Simulation summary

[r2SCAN+D3(BJ)] BaSiF6 (space group Fm-3m), +4.5% biaxial strain in (001), no Poisson relaxation: softest optical mode frequency at q = 0 (negative if unstable) = 47.52 cm^-1, mean electronic dielectric constant ε_∞ = 1.699, polarization-averaged long-wavelength refractive index = 1.304, birefringence (n_e − n_o) = 0.008
[AM05] BaBSe3 (space group P1) (remark: doubtful: it includes the strain energy of another functional's geometry): formation enthalpy = -0.87 eV atom⁻¹
[HSE06 hybrid DFT] Sn3Hg2PbS6 (space group P-31m): theoretical energy band gap = 0.00 eV
[DFT-LDA] Pd2Cu (space group I4/mmm), same cell size and shape as Au2Cu: DOS within ~0.2 eV of E_F = 1.488 states/eV per atom, average Fermi velocity = 2.612 10⁵ m/s
[DFT (PBEsol)] LuInO2F2 (space group Pc): mean electronic dielectric constant ε_∞ = 3.642, polarization-averaged long-wavelength refractive index = 1.909
[r2SCAN meta-GGA] Ca4TeSe3 (space group R-3m): directional harmonic mean hole mass ⟨1/m_h*⟩⁻¹ = 0.497 m₀
[r2SCAN meta-GGA] Cu2SnGaP4 (space group I-4): theoretical energy band gap = 0.00 eV
[HSE06 hybrid DFT] MgZnCd2Te2Se2 (space group Cm) (remark: doubtful: it includes the strain energy of another functional's geometry): mixing enthalpy with respect to Cm MgZnCd2Te4 and Cm MgZnCd2Se4 = 28.38 meV per atom
[rVV10] TaS2 (space group R-3m), strained +6.75% in shear between [11-20] and [1-100]: DOS within ~0.2 eV of E_F = 0.534 states/eV per atom, average Fermi velocity = 5.098 10⁵ m/s, strain energy = 16.43 meV per atom, stress in shear = 3.901 GPa
[PET-OMAD-S (machine-learned potential)] WMo3C4 (space group P-6m2): cell volume per atom = 10.2 Å³/atom
[r2SCAN meta-GGA] TiV2MoO6 (space group R3) (remark: doubtful): softest optical mode frequency at q = 0 (negative if unstable) = 189.5 cm^-1
[r2SCANh] PbBiO2F (space group P2_1/m): cell volume per atom = 18.1 Å³/atom
[HSE06 hybrid DFT] α-cristobalite GeO2, uniaxial strain ∥ [100]: +1.5%: cell volume per atom = 15.8 Å³/atom; vs experiment: unstrained GeO2 (P42/mnm): volume = 9.20 Å³/atom (diffraction)
[HISS] In2GaBSb2As2 (space group Pmm2): cell volume per atom = 25.3 Å³/atom
[HSE06 hybrid DFT] La2NiPtZn (space group Cm): theoretical energy band gap = 0.00 eV
[WC] YAuTe2 (space group R-3m): formation enthalpy = -0.74 eV atom⁻¹